| Formula | Symmetry | Case | experiment | Method | Remark | Volume per atom [Å³/atom] |
|---|---|---|---|---|---|---|
| In2AuNi3 | P6/mmm | - | - | DFT-LDA | - | 15.8 |
| C7H9NO2S | P1 | - | volume = 10.14 Å³/atom (295 K, diffraction) | r2SCAN+D3(BJ) | doubtful: the cell isn't fully relaxed | 9.4 |
| Zr2Hf2C3N | R-3m | - | - | r2SCAN meta-GGA | - | 12.6 |
| TiV2TaSi4 | Pmm2 | - | - | r2SCAN meta-GGA | - | 14.2 |
| K2Mg2SbBi | Pmma | - | - | r2SCAN meta-GGA | - | 32.8 |
| Sc3In2BN6 | Pm | - | - | r2SCAN meta-GGA | - | 11.7 |
| VAu3 | P63/mmc | - | - | DFT (PBEsol) | not the ground state | 16.4 |
| ordered Ba0.75Sr0.25Mg | P4/mmm | - | - | DFT-LDA | - | 36.2 |
| Fe5B2Si | I4/mcm | - | - | DFT (PBEsol) | - | 9.5 |
| Cu3Ag | C2/m | +1.2% isotropic strain within the (001) plane | - | DFT (PBEsol) | - | 12.9 |
| C12H4F4Br2O2 | P-1 | - | - | DFT-LDA | doubtful: the cell isn't fully relaxed | 11.8 |
| HfZrAg | Immm | - | - | PET-MAD-S 1.6 (machine-learned potential) | - | 20.9 |
| HfSiSe | P4/nmm | +1% biaxial strain in the (100) plane | unstrained HfSiSe (P4/nmm): volume = 18.27 Å³/atom (diffraction) | DFT (PBEsol) | - | 17.8 |
| CuAg | P4/mmm | - | - | EAM (force field) | - | 14.6 |
| LuY7C3N | R3m | at 1.5 GPa | - | HSE06 hybrid DFT | - | 21.7 |
| HfLi2SSe2 | C2/m | - | - | DFT (PBEsol) | - | 20.3 |
| carbon dioxide (CO2) | P4_2/mnm | - | CO2 (Pa-3): volume = 14.82 Å³/atom (150 K, diffraction) | r2SCAN+D3(BJ) | doubtful: two programs disagree under rVV10 | 14.0 |
| Cu8Ge | I4/mmm | +0.5% isotropic strain within the (001) plane | - | DFT (PBEsol) | - | 11.9 |
| Co3PdSiGe3 | Cm | - | - | HSE06 hybrid DFT | - | 13.3 |
| GaYZnSe2Te2 | C2 | - | - | PET-OMat-S (machine-learned potential) | - | 30.0 |
| IrMn3Ti2Hf2 | Pmmm | - | - | DFT (PBEsol) | - | 14.5 |
| InFeF6 | R-3m | - | - | HISS | not the ground state | 10.9 |
| Bi2MgO4 | C2/m | - | - | HSE06 hybrid DFT | - | 14.6 |
| Al2Ga2S5Se | C2 | -0.75% biaxial strain in the (001) plane | - | r2SCAN meta-GGA | - | 18.0 |